Computed values

Compound	Symmetry	measured	Theory	B0 [GPa]
antifluorite Mg2Sn	Fm-3m, No. 225	bulk modulus 41.66 GPa (298 K, adiabatic)	r2SCAN+D4	47
fluorite CdF2	-	bulk modulus 100.56 GPa (fluorite, 295 K, isothermal, ultrasonic pulse)	vdW-DF-cx	104
mullite-type BiMn2O5	-	bulk modulus 138 GPa (synchrotron powder XRD in diamond anvil cell)	r2SCAN+D4	154
hexagonal LuMnO3	P6_3cm, No. 185	-	revPBE+D3	160
C14 TiCr2	P6_3/mmc, No. 194	bulk modulus 159 GPa (C14)	GGA-PBEsol	214
yttrium aluminum garnet (Y3Al5O12)	-	bulk modulus 180 GPa	r2SCAN+D4	190
alpha-spodumene (LiAlSi2O6)	-	bulk modulus 147.7 GPa (single crystal, single-crystal X-ray P-V data to 3.19 GPa)	r2SCAN+D3	151
chalcopyrite CuGaSe2	I-42d, No. 122	bulk modulus 71 GPa (chalcopyrite)	vdW-DF-cx	68